Simulation summary

monoclinic ordered SnS1.25Se0.75 (Cm) by PBE+D3(BJ) (remark: doubtful) → CBM effective mass 0.33 m_0
cubic MgTe (Fm-3m), started as rocksalt by PET-MAD-S 1.6+D3(BJ) (machine-learned potential) → average volume per atom 25.7 Å^3/atom; vs expt.: MgTe (P63mc): volume 32.42 Å³/atom (diffraction)
BSc2N3 (P3m1) by DFT (LDA) → harmonic mean of the directional hole effective masses 2.103 m_0
orthorhombic WVN2 (Imm2), -1% uniaxial strain along [100] by DFT-PBE → average volume per atom 9.5 Å^3/atom
orthorhombic InYN2 (Cmmm) by DFT-PBEsol (remark: doubtful) → average ε∞ 9.776, isotropically averaged refractive index n(λ → ∞) 3.127
AuTlMn3O8 (Cm) by vdW-DF-cx → average volume per atom 11.6 Å^3/atom
tetragonal AlSc2YN4 (P4/mmm) by MACE-MPA-0 (machine-learned potential) (remark: without LO-TO splitting) → ω_max(Γ) 719 cm^-1
orthorhombic Ta2O5 (Cmmm) by DFT-r2SCAN → heat of formation -3.10 eV atom⁻¹; vs expt.: Ta2O5 (β): formation enthalpy -489 kcal/mol (powder, 298.15 K, combustion bomb calorimetry)
orthorhombic Mn2Sr3SbO8 (Pmm2) by DFT-r2SCAN → highest spin moment of any atom 3.420 μB
tetradymite-type Bi2Se2Te, +1.6% uniaxial strain along [11-20] by PBE+D3(BJ) → average volume per atom 30.0 Å^3/atom; vs expt.: unstrained Bi2Se2Te (R-3m): volume 29.43 Å³/atom (diffraction)
tetragonal SnSb (P4/mmm), +1.5% uniaxial strain along [110] by DFT-r2SCAN (remark: doubtful) → mean magnitude of the group velocity on the Fermi surface 12.30 10⁵ m/s
HfNbCN (P4/mmm) by PET-OMat-S (machine-learned potential) → Hill shear modulus 166.7 GPa, polycrystalline Young's modulus (Hill) 412.7 GPa, c11 450.0 GPa, c12 196.3 GPa, c13 111.1 GPa, c33 626.7 GPa
B2 LaMg (Pm-3m), +1% biaxial strain in the (110) plane, other dimensions held by DFT-PBEsol → mean density of states in a window of roughly ±0.2 eV centred on EF 1.074 states/eV per atom, mean magnitude of the group velocity on the Fermi surface 3.353 10⁵ m/s, elastic strain energy 1.909 meV per atom, mean in-plane stress (negative in compression) 0.877 GPa
tetragonal Sn3Mg5Na2 (I4/mmm) by PET-OMAD-S (machine-learned potential) → average volume per atom 25.4 Å^3/atom
rhombohedral Fe2OS (R-3m), on the lattice of Co2OS by DFT-PBE → mean magnitude of the group velocity on the Fermi surface 1.558 10⁵ m/s, highest spin moment of any atom 3.001 μB
rhombohedral H2SiMoO6 (R-3) by DFT-r2SCAN → calculated band gap Eg 1.62 eV
In3As2Sb (I-4m2) by DFT-r2SCAN → heat of formation -0.32 eV atom⁻¹
rhombohedral ordered In0.6Ga0.4As (R3m) by DFT-HSE06 → calculated band gap Eg 0.41 eV
monoclinic ordered PbZr0.5Ti0.5Se3 (Cm) by DFT-PBEsol → average Ti-site bond length (4 nearest neighbors) 2.461 Å
rutile TiO2 (P42/mnm) by optB86b-vdW → lowest ω_opt(Γ) (< 0 if imaginary) 71.82 cm^-1
tetragonal ordered Hf0.25Zr0.25Ti0.5O2 (P-4m2), -1.6% biaxial strain in the (110) plane by AM05 → calculated band gap Eg 2.17 eV
orthorhombic ordered BaFe2S1.5Se1.5 (Amm2), +4.5% shear strain between [010] and [001] by SevenNet-l3i5 (machine-learned potential) → elastic strain energy 1.141 meV per atom, σ_shear 0.412 GPa
tetragonal HgCd2Te3 (I-4m2), -2.4% biaxial strain in the (001) plane, other dimensions held by DFT-PBEsol → mean NN distance 2.768 Å, distance from mercury to the closest atom in its first coordination shell 2.776 Å, distance from mercury to the furthest atom in its first coordination sphere 2.776 Å
CoNi3 (Cmmm), +2% biaxial strain in the (001) plane, other dimensions held by MEAM (force field) → elastic strain energy 12.27 meV per atom, mean in-plane stress (negative in compression) 8.499 GPa
rhombohedral Sr2NCl (R-3m), -2% biaxial strain in the (0001) plane by CHGNet 0.3.0+D3(BJ) (machine-learned potential) (remark: without LO-TO splitting) → ω_max(Γ) 325 cm^-1
cubic Se (Pm-3m) by HSE06+D3(BJ) → calculated band gap Eg 0.00 eV; vs expt.: Se (hexagonal, P3121): band gap 1.74 eV (300 K)
rhombohedral AlCuO2 (R3m), on the lattice of CuGaO2 by DFT-PBE → mean NN distance 1.868 Å, average Al-site bond length (4 nearest neighbors) 1.907 Å
cubic ordered Mg0.75Hg0.25 (Pm-3m) by DFT-PBE → νH 0.311, vL (polycrystal) 3.928 km s⁻¹, aggregate shear-wave velocity VS 2.057 km s⁻¹, Debye characteristic temperature from elastic data 248.5 K
hexagonal TaSiC2 (P63mc) by PET-OMAD-S (machine-learned potential) (remark: without LO-TO splitting) → ω_max(Γ) 744 cm^-1
hexagonal Ga2AsCl (P-6m2) by rev-vdW-DF2 → mean density of states in a window of roughly ±0.2 eV centred on EF 0.230 states/eV per atom
monoclinic ordered Mg0.5Zn0.5O (Cm), -3% biaxial strain in the (001) plane by PET-MAD-S 1.6+D3(BJ) (machine-learned potential) → average volume per atom 11.3 Å^3/atom
rhombohedral SnMnCl6 (R3), +3% biaxial strain in the (0001) plane by DFT-r2SCAN → calculated band gap Eg 1.82 eV